When the (100) facet of KLiZnTe<sub>2</sub> [I-4m2, tetragonal] (4.3 Å thick layer) is calculated with r2SCAN+D3(BJ)-ATM, the electron affinity χ is 2.37 eV.

We ran r2SCAN meta-GGA on ordered Mg<sub>7</sub>In<sub>0.5</sub>Ga<sub>0.5</sub> [P4/mmm, tetragonal] and found that its a-axis lattice constant is 6.288 Å and its c-axis lattice parameter is 8.882 Å.

We ran DFT-LDA on a (100) thin film of Sc<sub>5</sub>HfN<sub>4</sub> (thickness: approx. 13 Å, indexing: ordered cell, substitution: In for outermost Sc) and found that its density of electronic states g(E) within roughly 0.2 eV on either side of the Fermi level is 0.312 states/eV per atom.

When spinel ZnGa<sub>2</sub>O<sub>4</sub> [Fd-3m, cubic] is calculated with DFT (PBEsol), the calculated band gap is 2.47 eV.

We ran HSE06 hybrid DFT on the (11-20) facet of SrPdP [P-6m2, hexagonal] (6.1 Å thick layer) and found that its calculated band gap is 0.00 eV.

When the (001) surface of CaIrIn4 [Pmma] (22.3 Å film) is calculated with HSEsol, the calculated band gap is 0.00 eV.

When substitutional tin on the arsenic site (site 1 of 2) in ordered GaAs<sub>0.75</sub>Sb<sub>0.25</sub> [Pmm2, orthorhombic] (site fraction 1/12) is calculated with PET-MAD-S 1.6 (machine-learned potential), the energy of substitution is 1.41 eV.

When substitutional niobium on the hafnium site (site 5 of 5) in ordered HfSe<sub>1.4</sub>Te<sub>0.6</sub> [P3m1, trigonal] (site fraction 1/15) is calculated with r2SCAN+D3(BJ), the density of electronic states g(E) within roughly 0.4 eV on either side of the Fermi level is 0.268 states/eV per atom.

We ran DFT (PBEsol) on the (110) facet of ordered CoGa<sub>0.5</sub>Al<sub>0.5</sub> [Fm-3m, cubic] (4.0 Å thick layer) and found that its density of electronic states g(E) within roughly 0.2 eV on either side of the Fermi level is 1.478 states/eV per atom, its spin polarization near the Fermi level is -61.02 % and its highest spin magnetic moment among all atomic sites is 0.701 μB.

We ran r2SCAN meta-GGA on a neutral vacancy on the tin sublattice in Co<sub>2</sub>AuSn [Pmmm, orthorhombic] (in-plane biaxial strain of +1%, (100)-oriented ({110} in the tetragonal setting), supercell size 32 atoms) (remark: doubtful: the cell isn't fully relaxed) and found that its density of electronic states g(E) within roughly 0.4 eV on either side of the Fermi level is 0.641 states/eV per atom, its spin polarization near the Fermi level is -50.73 %, its net spin magnetisation per cell is 26.6 μB and its highest spin magnetic moment among all atomic sites is 2.004 μB.

When a (010) thin film of CuInS<sub>2</sub> (thickness: approx. 8 Å, indexing: ordered cell, substitution: Te for outermost S) is calculated with HSE06 hybrid DFT, the ionization potential is 5.84 eV.

When the (001) facet of Y<sub>2</sub>NiSi<sub>2</sub> [C2/m, monoclinic] (8.8 Å thick layer) is calculated with HSE06 hybrid DFT, the calculated band gap is 0.00 eV.

When a neutral vacancy on the barium sublattice (next to 12 Ag and 6 Au) in Ba<sub>2</sub>Au<sub>5</sub>Ag<sub>5</sub> [Pmmm, orthorhombic] (24-atom host supercell, chemical potentials taken from the elemental phases) is calculated with MACE-MPA-0 (machine-learned potential), the formation energy is 2.77 eV.

We ran PET-OMAD-S (machine-learned potential) on Pd<sub>3</sub>CuAu<sub>4</sub> [Cmmm, orthorhombic] and found that its compression modulus is 172 GPa.

When substitutional hafnium on the calcium site in Ca<sub>6</sub>Ag<sub>16</sub>N [Im-3m, cubic] (site fraction 1/12) is calculated with MS0, the density of electronic states g(E) within roughly 0.4 eV on either side of the Fermi level is 0.382 states/eV per atom.

We ran DFT-LDA on a neutral vacancy on the zinc sublattice (site 2 of 2) in BeZn<sub>3</sub>S<sub>2</sub>Se<sub>2</sub> [Cmm2, orthorhombic] (32-atom supercell) (remark: doubtful: the moment doesn't fit the electron count, so bands are partly filled on this k-mesh) and found that its net spin magnetisation per cell is 0.853 μB and its highest spin magnetic moment among all atomic sites is 0.084 μB.

We ran HSE06 hybrid DFT on the (11-20) facet of Hf<sub>2</sub>CSb [P6<sub>3</sub>/mmc, hexagonal] (8.4 Å thick layer) (remark: doubtful: it includes the strain energy of another functional's geometry) and found that its surface energy per unit area is 1.82 J/m^2.

We ran r2SCAN meta-GGA on substitutional ruthenium on the copper site in chalcopyrite CuBSe<sub>2</sub> [I-42d, tetragonal] (site fraction 1/8) (remark: doubtful) and found that its calculated maximum gap around the Fermi energy is 0.391 eV.

We ran DFT (PBEsol) on Se substituting for O (next to 2 Ge) in GdMnGe2O7 [Cmme] (1 in 28) and found that its a-axis lattice constant is 8.106 Å, its b is 13.11 Å, its c-axis lattice parameter is 4.857 Å, its avg. dopant–NN distance (2 neighbors) is 2.352 Å and its relative change in volume per atom is 3.382 %.

When Mg2Y3Au3Zn [Cm] is calculated with r2SCAN+SOC, the density of electronic states g(E) within roughly 0.4 eV on either side of the Fermi level is 0.661 states/eV per atom.

When MgNi<sub>6</sub>Ga<sub>8</sub> [R-3, rhombohedral] is calculated with r2SCAN+rVV10, the atomic volume is 13.7 Å³/atom.

When the (110) facet of BeGeN<sub>2</sub> [I-42d, tetragonal] (7.4 Å thick layer) is calculated with HSE12, the calculated min. direct gap is 3.570 eV. In the lab, bulk BeGeN2 (Pmc21) shows a band gap of 4.9 eV (powder, diffuse reflectance).

We ran HSEsol on the (001) facet of AgAl [P2<sub>1</sub>/m, monoclinic] (19.9 Å thick layer) and found that its density of electronic states g(E) within roughly 0.2 eV on either side of the Fermi level is 0.221 states/eV per atom.

We ran BEEF-vdW on Y<sub>2</sub>Cu<sub>2</sub>GeSn [P3m1, trigonal] (remark: doubtful: it includes the strain energy of another functional's geometry) and found that its E<sub>f</sub> is -0.61 eV atom⁻¹.

We ran r2SCAN meta-GGA on a neutral vacancy on the scandium sublattice in Sc<sub>3</sub>Ru<sub>2</sub>In<sub>3</sub> [P31m, trigonal] (24-atom host supercell, chemical potentials taken from the elemental phases) and found that its formation energy is 3.32 eV.

We ran r2SCAN meta-GGA on the (110) surface of Mn2CoAl [P4mm] (8.0 Å film) and found that its average nearest-neighbor distance is 2.481 Å, its geometric slab thickness excluding atomic radii is 6.479 Å and its closest atom–atom distance is 2.414 Å.

When Hf<sub>2</sub>ZrSnO<sub>8</sub> [P-42m, tetragonal] is calculated with DFT (PBEsol) (remark: doubtful: two programs disagree under PBEsol), the E<sub>f</sub> is -3.07 eV atom⁻¹.

When the (11-20) surface of Mn2Fe5Co [P-6m2] (6.1 Å film) is calculated with MACE-MPA-0 (machine-learned potential) (remark: doubtful), the surface energy per unit area is 2.65 J/m^2.

When a thin (100)-oriented layer of YMn2GeSi (around 8 Å in thickness) is calculated with HSE06 hybrid DFT (remark: doubtful), the WF is 4.20 eV.

When Zn<sub>7</sub>S<sub>3</sub>Te<sub>2</sub>Se<sub>2</sub> [Imm2, orthorhombic] is calculated with DFT (PBEsol), the hole effective mass (harmonic mean over directions) is 0.247 mₑ and the enthalpy of mixing ΔH<sub>mix</sub> from the Imm2 end members Zn<sub>7</sub>S<sub>3</sub>Te<sub>4</sub> and Zn<sub>7</sub>S<sub>3</sub>Se<sub>4</sub> is 6.374 meV atom⁻¹.

When MgYScAl [F-43m] is calculated with PET-OMAD-S (machine-learned potential), the compression modulus is 55 GPa.

When the (100) facet of KPbF<sub>2</sub>Br [Cmcm, orthorhombic] (8.9 Å thick layer) is calculated with r2SCAN meta-GGA, the calculated band gap is 4.52 eV.